Computed values

monoclinic CdO$_6$Zn$_5$ in Cm, no. 8, (100) biaxial strain, ε = +1.6% by GGA-PBE => hole effective mass (harmonic mean over directions) 0.283 m₀, strain energy 3.180 meV/atom, average in-plane stress (tensile positive) 2.560 GPa
monoclinic carborundum (SiC) in C2, no. 5 by GGA-PBEsol => electronic density of states near the Fermi level (within about 0.4 eV) 0.167 states/eV per atom
hexagonal S$_2$SnTa in P6$_3$/mmc, no. 194 by GGA-PBE => electronic density of states near the Fermi level (within about 0.2 eV) 0.307 states/eV per atom
2H-gallium(III) antimonide by r²SCAN => theoretical min. direct gap 0.461 eV [measured: GaSb (P63mc): band gap 0.84 eV (nanostructure, monochromated valence EELS onset)]
rhombohedral ordered Ge$_{1.5}$Si$_{1.5}$N$_4$ in R3, no. 146, uniaxially strained by +0.75% along [0001] by GGA-PBEsol => mean atomic volume 10 Å3/atom
HgAsSe2 in R-3m, on the lattice of HgSbSe2 by WC => theoretical band gap 0.0 eV
rhombohedral nickel monoaluminide (NiAl) in R$\bar{3}$m, no. 166, initial structure: CuPt type by GGA-PBE => electronic density of states near the Fermi level (within about 0.2 eV) 0.402 states/eV per atom, ⟨v$_F$⟩ 6.262 10⁵ m/s, shear modulus (VRH average) 60.93 GPa, VRH Young's modulus 160.0 GPa, C$_{11}$ 218.6 GPa, C$_{12}$ 98.66 GPa [measured: NiAl (Pm-3m): shear modulus 76 GPa, Young's modulus 188 GPa]
trigonal Mo$_2$N$_3$Ta in P$\bar{3}$m1, no. 164, under an applied pressure of 6 GPa by r²SCAN => volume change -1.699 %